Calculated properties

formula & symmetry & system & experiment & method & theoretical band gap [eV] \\
\hline
orthorhombic Cr$_7$C$_3$ & - & - & Cr7C3 (hexagonal, P63mc): band gap = 0 eV (metallic, no gap) & PBE0 & 0.00 \\
Br1 La1 O1 & P4/nmm, No. 129 & r2SCAN-optimized structure & optical gap = 5.35 eV (powder, diffuse reflectance edge) & DD-RSH-CAM with spin-orbit coupling & 6.24 \\